{"compound": "BrF3PdRbTl", "space_group": "Pm, #6", "system": "under biaxial strain of -2% in the (001) plane", "method": "r2SCAN", "longest distance from Rb to its first shell of neighbours [Å]": 2.918, "strain normal to the (001) plane [%]": 1.543}
{"compound": "Al3As3Si3SeS2", "space_group": "P31m", "method": "r2SCAN+rVV10", "energy of formation [eV per atom]": -0.5}
{"compound": "F6TiY", "space_group": "Fm-3m, #225", "method": "LDA", "remark": "without LO-TO splitting", "top optical phonon [cm⁻¹]": 642}
{"compound": "K2CdGeCl6", "space_group": "R3", "method": "PBEsol", "bulk modulus [GPa]": 30}
{"compound": "NiAs-type AuSn", "system": "+0.5% uniaxial deformation along [11-20]", "expt.": "unstrained AuSn (P63/mmc): volume = 22.35 Å³/atom (diffraction)", "method": "HSE06", "remark": "doubtful: differences from other cells or methods may come from unequal k-meshes, smearings or other settings", "volume [Å³ per atom]": 23}
{"compound": "ordered Ba0.5Sr2.5NiO4", "space_group": "C2, #5", "method": "r2SCAN", "energy of formation [eV per atom]": -2.4}
{"compound": "Cs2Se3Ti", "space_group": "Cmcm, #63", "system": "constrained to the Cs2ZrSe3 lattice", "method": "HSE06", "mean distance to the nearest neighbour [Å]": 2.866, "mean distance from the Ti site to its 5 nearest neighbours [Å]": 2.520}
{"compound": "Hg3MgSe7Zn3", "space_group": "P1, #1", "method": "PET-OMat-S (machine-learned potential)", "shear modulus (Hill average) [GPa]": 19.16, "Young's modulus (Hill average) [GPa]": 50.65, "highest zone-centre vibration of the computed cell [cm⁻¹]": 271.7, "energy of mixing from Hg3Zn4Se7 and Hg3Mg4Se7 in the R3 structure [meV/atom]": 1.737, "Poisson's ratio (Hill average)": 0.321, "longitudinal speed of sound in a polycrystal [km/s]": 3.468}
{"compound": "BaK2O7Ta2", "space_group": "I4/mmm, #139", "method": "PBEsol", "hole mass (harmonic mean over directions) [m_e]": 1.653, "shear modulus (Hill average) [GPa]": 60.01, "Young's modulus (Hill average) [GPa]": 151.7, "elastic constant C11 [GPa]": 296.5, "elastic constant C12 [GPa]": 56.60}
{"compound": "O2RbY", "space_group": "R-3m, #166", "method": "PBEsol", "elastic constant C33 [GPa]": 155.1, "elastic constant C44 [GPa]": 33.95, "Poisson's ratio (Hill average)": 0.254, "longitudinal speed of sound in a polycrystal [km/s]": 5.520, "transverse speed of sound in a polycrystal [km/s]": 3.171, "elastic Debye temperature [K]": 410.0}
{"compound": "ordered CuGeS0.5Te1.5", "space_group": "R3m, #160", "method": "r2SCAN", "volume [Å³ per atom]": 21}
{"compound": "Na4P2Ra", "space_group": "R-3m, #166", "system": "-2% uniaxial deformation along [1-100]", "method": "HSE06", "lowest optical phonon at the zone centre (negative if imaginary) [cm⁻¹]": 54.85}
{"compound": "ordered TiS0.5Se1.25Te0.25", "space_group": "P3m1, #156", "method": "r2SCAN", "remark": "doubtful: it includes the strain energy of another functional's geometry", "energy of formation [eV per atom]": -1.3}
{"compound": "HfNbSi", "space_group": "Ima2, #46", "method": "revTPSS", "density of states within about 0.2 eV of the Fermi level [states/eV per atom]": 0.575}
{"compound": "F4MoN2", "space_group": "P-1, #2", "system": "+1.6% uniaxial deformation along [100]", "method": "HSE06", "largest spin moment on one atom [μB]": 1.216}
{"compound": "Tl6AsPO8", "space_group": "P3", "method": "LDA", "hole mass (harmonic mean over directions) [m_e]": 1.276}
{"compound": "Ca3CdO4", "space_group": "Pmmm, #47", "system": "under biaxial strain of -1% in the (001) plane", "method": "r2SCAN", "volume [Å³ per atom]": 13}
{"compound": "Mg4MoO10Te", "space_group": "Amm2, #38", "method": "r2SCAN", "volume [Å³ per atom]": 12}
{"compound": "AlAsIn2P2", "space_group": "Cm, #8", "system": "pressurized to 1.5 GPa", "method": "HSE06", "lattice constant a [Å]": 21.23, "lattice constant b [Å]": 4.092, "lattice constant c [Å]": 7.088, "density [g/cm³]": 4.501, "mean distance to the nearest neighbour [Å]": 2.449, "shortest distance from In to its first shell of neighbours [Å]": 2.508}
{"compound": "AlO4V", "space_group": "F-43m, #216", "method": "r2SCAN", "volume [Å³ per atom]": 21}
{"compound": "Ba2CuO3", "space_group": "Immm, #71", "system": "under biaxial strain of +1.5% in the (001) plane", "method": "r2SCAN", "remark": "without LO-TO splitting", "top optical phonon [cm⁻¹]": 484}
{"compound": "ordered In0.5Ga0.5VO4", "space_group": "C2/m, #12", "method": "r2SCAN0", "calculated smallest direct gap [eV]": 5.845}
{"compound": "Ag2LaPd", "space_group": "R3m, #160", "method": "SevenNet-l3i5 (machine-learned potential)", "remark": "without LO-TO splitting", "top optical phonon [cm⁻¹]": 146}
{"compound": "BaO3Zr", "space_group": "I4/mcm, #140", "expt.": "BaO3Zr (Pm-3m): volume = 14.73 Å³/atom (diffraction)", "method": "r2SCAN+D3(BJ)-ATM", "volume [Å³ per atom]": 15}
{"compound": "GaLa2Se", "space_group": "R-3m, #166", "method": "MACE-MPA-0 (machine-learned potential)", "energy of formation [eV per atom]": -1.2}
{"compound": "AsIn6P3Sb2", "space_group": "P3m1, #156", "system": "-1.5% strain along [1-100], no Poisson relaxation", "method": "HISS", "calculated smallest direct gap [eV]": 0.339}
{"compound": "Ta5V", "space_group": "Cmmm, #65", "method": "PBEsol", "bulk modulus [GPa]": 205}
{"compound": "AgLa2", "space_group": "I4/mmm, #139", "method": "BLYP", "mean Fermi velocity [10⁵ m/s]": 2.511}
{"compound": "AlRu3Sc2", "space_group": "Cmmm, #65", "method": "PET-MAD-S 1.6 (machine-learned potential)", "lowest optical phonon at the zone centre (negative if imaginary) [cm⁻¹]": 107.0}
{"compound": "BrHHg", "space_group": "P1, #1", "method": "LDA", "remark": "doubtful: it includes the strain energy of another functional's geometry", "energy of formation [eV per atom]": -0.4}
{"compound": "Br2SeSr2", "space_group": "C2/m, #12", "method": "HSE06+D3", "calculated band gap [eV]": 4.4}
{"compound": "AgAl4Ti5", "space_group": "P4/mmm, #123", "method": "PET-MAD-S 1.6 (machine-learned potential)", "lowest optical phonon at the zone centre (negative if imaginary) [cm⁻¹]": 69.22}